LDA predicts that Sc2InN3 (C2/m, no. 12) (C2/m ordering, 50% unlike pairs) has a computed electronic band gap of 0.88 eV.
r2SCAN predicts that Cr6C5 (C2/m, no. 12) has a mean atomic volume of 9.2 Å³/atom.
vdW-DF-cx gives VTaSe4 (P-6m2, no. 187) (spin-polarized, FM) (remark: doubtful: it includes the strain energy of another functional's geometry) a heat of formation of -0.79 eV per atom.
PBEsol predicts that Nb2TiVSe8 (C2/m, no. 12) ((001)-plane biaxial strain: +0.75%) has an a of 11.28 Å, a b-axis length of 6.877 Å, a cell parameter along the c axis of 6.383 Å, a density of 6.147 g/cm³, an average nearest-neighbour interatomic distance of 2.513 Å and a shortest Se–X distance (X in the first shell) of 2.477 Å.
PBE predicts that Ga2AlAs2Bi (I-4m2, no. 119) has a heat of formation of -0.22 eV per atom.
MACE-MPA-0 (machine-learned potential) predicts that rock-salt HfC (Fm-3m) has a bulk modulus B0 of 288 GPa. In experiments on it, the bulk modulus is 241 GPa (298 K).
PET-OMat-S (machine-learned potential) gives MnFeNi2 (I-4m2, no. 119) an arithmetic mean of the Voigt and Reuss shear moduli of 92.60 GPa, a Young's modulus (Voigt–Reuss–Hill average) of 175.0 GPa, a single-crystal elastic constant C11 of 147.9 GPa, a single-crystal elastic constant C12 of 49.96 GPa, a single-crystal elastic constant C13 of 5.07 GPa and a single-crystal elastic constant C33 of 87.97 GPa.
optB88-vdW gives ordered NbSe0.5Te1.5 (P3m1, no. 156) a heat of formation of -0.51 eV per atom.
revPBE gives Sc2Fe17C3 (R-3m, no. 166) ([0001] axis strained by +2.4%, remaining dimensions unchanged) a net magnetization of 1.39 μB per atom.
PET-OMat-S+D3(BJ) (machine-learned potential) predicts that ordered Cs0.25Rb0.75H (Pm-3m, no. 221) ([110] axis strained by +1.5%, remaining dimensions unchanged) has a strain energy per atom of 0.429 meV per atom and a σ (uniaxial, tension positive) of 0.320 GPa.
PBEsol predicts that InAl2GaPAs3 (Pm) (+0.5% biaxial strain in the (001) plane) has a CBM effective mass of 0.09 m_0.
PBE gives ordered Sr0.5Ca0.5HfO3 (P4/mmm, no. 123) an a of 5.827 Å, a cell parameter along the c axis of 4.120 Å, a density of 6.895 g/cm³, an average nearest-neighbour interatomic distance of 2.230 Å, a shortest Hf–X distance (X in the first shell) of 2.060 Å and a longest Hf bond length in the first coordination shell of 2.060 Å.
PBE+D3(BJ) gives Sr2CuO2Br2 (I4/mmm) (+2.4% biaxial strain in the (100) plane, other dimensions held) a mean density of states in a window of roughly ±0.2 eV centred on EF of 0.141 states/eV per atom, a strain energy per atom of 6.126 meV per atom and a direction-averaged in-plane stress σip (positive for tension) of 2.179 GPa.
HSE06@PBE gives α-quartz GeO2 (P3221, no. 154) ((0001)-plane biaxial strain: -1.2%) a computed electronic band gap of 5.08 eV. Experimentally, unstrained GeO2 (hexagonal, quartz type, P3121) has a band gap of 6.6 eV.
PBE predicts that MgGeZnO3 (P3m1, no. 156) (at the lattice parameters of MgCdZnO3) has a computed Eg (direct) of 1.588 eV.
PBE predicts that LaPb2TaO6 (R3, no. 146) (R3 ordering, 59% unlike pairs) has a heat of formation of -2.32 eV per atom.
GFN1-xTB (tight binding) predicts that Si2CGe (Pm, no. 6) ([001] axis strained by +2.4%, remaining dimensions unchanged) has a computed electronic band gap of 0.00 eV.
AM05 predicts that RbCaBr2I (Pmma, no. 51) (remark: without LO-TO splitting) has a highest Γ-point phonon frequency of 213 1/cm.
r2SCAN gives ordered Cd0.2Hg0.4Zn0.4S (Imm2, no. 44) an a of 4.002 Å, a b-axis length of 20.35 Å, a cell parameter along the c axis of 5.673 Å, a density of 5.783 g/cm³, an average nearest-neighbour interatomic distance of 2.415 Å and a shortest Hg–X distance (X in the first shell) of 2.551 Å.
rigid-ion Morse (force field) gives ordered SrZr0.5Ti0.5O3 (Amm2, no. 38) (at 4 GPa) (remark: doubtful) a mean atomic volume of 13.0 Å³/atom.
MEAM (force field) gives Pd (Fm-3m, no. 225) an arithmetic mean of the Voigt and Reuss shear moduli of 49.75 GPa, a Young's modulus (Voigt–Reuss–Hill average) of 137.6 GPa, a single-crystal elastic constant C11 of 234.7 GPa, a single-crystal elastic constant C12 of 176.8 GPa and a single-crystal elastic constant C44 of 71.52 GPa. In experiments on it, the shear modulus is 43 GPa (polycrystal, coarse-grained, fully dense), the Young's modulus is 113 GPa (291 K), the C11 is 234.1 GPa (0 K, adiabatic), the C12 is 177.1 GPa (single crystal, 293 K, ultrasonic) and the C44 is 71.73 GPa (fcc, single crystal, 300 K, adiabatic).
MACE-MPA-0 (machine-learned potential) predicts that NbP2 (I4/mmm, no. 139) (at the lattice parameters of NbAs2) has a bulk modulus B0 of 67 GPa.
HSE03 gives BeSnAs2 (R3m) a computed electronic band gap of 0.48 eV.
PBEsol+D3(BJ) gives β-SbO2 (-0.8% uniaxial strain parallel to [001]) a CBM effective mass of 0.78 m_0.
PBE gives wurtzite GaN ((10-10)-plane biaxial strain: +0.8%) a mean atomic volume of 11.9 Å³/atom. Measurements on unstrained GaN (P63mc) find a volume of 11.52 Å³/atom (diffraction).
PBEsol gives ordered Ta0.25Nb0.75As0.5P0.5 (Cm, no. 8) ((010)-plane biaxial strain: +1.5%) a strain energy per atom of 5.872 meV per atom and a direction-averaged in-plane stress σip (positive for tension) of 4.032 GPa.
revPBE gives tetragonal LaOF (P4/nmm) a mean atomic volume of 16.8 Å³/atom. Experiment gives LaOF (P4/nmm) a volume of 16.32 Å³/atom (diffraction).
SevenNet-0 (machine-learned potential) predicts that CdMgW2O8 (P2) has an arithmetic mean of the Voigt and Reuss shear moduli of 44.96 GPa, a Young's modulus (Voigt–Reuss–Hill average) of 120.1 GPa, a Poisson's ratio νH in the Hill approximation of 0.336, a polycrystalline longitudinal sound velocity of 5.080 km/s, a shear sound speed (polycrystalline) of 2.526 km/s and a Debye temperature from elastic constants of 364.4 K.
BLYP+D3(BJ) gives TlGa3AlN5 (R3m, no. 160) a heat of formation of -0.59 eV per atom.
PBEsol predicts that W6Mo (Fmmm) (+1.5% uniaxial strain along [010], other dimensions held) has an average nearest-neighbour interatomic distance of 2.728 Å, a shortest W–X distance (X in the first shell) of 2.721 Å and a longest W bond length in the first coordination shell of 2.753 Å.
PBE predicts that GeSi3O8 (P3) (-1% biaxial strain in the (0001) plane) has a hole effective mass (harmonic mean over directions) of 1.940 m_0, a strain energy per atom of 0.957 meV per atom and a direction-averaged in-plane stress σip (positive for tension) of -0.696 GPa.
PBEsol gives B2 NbRu a mean density of states in a window of roughly ±0.2 eV centred on EF of 1.508 states/eV per atom, a Fermi velocity averaged over the Fermi surface of 3.238 10⁵ m/s and a ΔE (vs. P4/mmm phase) of 24.47 meV per atom.